auricupride (AuCu3); PET-MAD-S 1.6 (machine-learned potential); formation energy from the elements: 0.0 eV/atom [experiment: formation enthalpy -28.45 kJ/mol, or -0.07372 eV/atom (quoted from Orr)]
Ti2Ru4PtAl3 (R3m, No. 160); r2SCAN+rVV10; formation energy from the elements: -0.9 eV/atom
PbCuH4 (P4/mmm, No. 123); DFT (PBEsol); formation energy from the elements: 0.4 eV/atom
Mg2Pb2SSeTe2 (P4mm); DFT (LDA) (remark: doubtful: it includes the strain energy of another functional's geometry); formation energy from the elements: -0.6 eV/atom
ZrTaSi2 (P4/mmm, No. 123); DFT (r2SCAN); formation energy from the elements: -0.4 eV/atom
PbSi3Ge4 (P3m1, No. 156); rSCAN (remark: doubtful: it includes the strain energy of another functional's geometry); formation energy from the elements: 0.2 eV/atom
AgAlS2 (R3m); DFT (PBEsol); formation energy from the elements: -0.7 eV/atom
NaLi2S3 (Amm2); WC (remark: doubtful: it includes the strain energy of another functional's geometry); formation energy from the elements: -0.9 eV/atom
indium trihydride (Pm-3m, No. 221); PET-OMat-S (machine-learned potential); formation energy from the elements: 0.3 eV/atom
TiSn2S5Se (P3m1, No. 156); MACE-MPA-0+D3(BJ) (machine-learned potential); formation energy from the elements: -0.8 eV/atom
Hg3S2Te (C2), P1 order with 13% unlike pairs; PBE+D3(BJ) (remark: doubtful); formation energy from the elements: -0.2 eV/atom
silica (Ima2, No. 46); MACE-MPA-0+D3(BJ) (machine-learned potential); formation energy from the elements: -3.0 eV/atom [experiment: SiO2 (low quartz (α-quartz), P3121): formation enthalpy -910.9 kJ/mol (298 K)]
Al3B3N5P (P3m1, No. 156); rev-vdW-DF2 (remark: doubtful: the cell's symmetry or starting geometry may have kept it from a lower structure); formation energy from the elements: -0.4 eV/atom
BaHfGeCl (R3m, No. 160); DFT (PBEsol); formation energy from the elements: -1.0 eV/atom
SnZrO3 (Pm-3m, No. 221); DFT (r2SCAN); formation energy from the elements: -2.5 eV/atom
rock-salt AgBr (Fm-3m); DFT (PBE); formation energy from the elements: -0.4 eV/atom [experiment: formation enthalpy -23.99 kcal/mol (298 K)]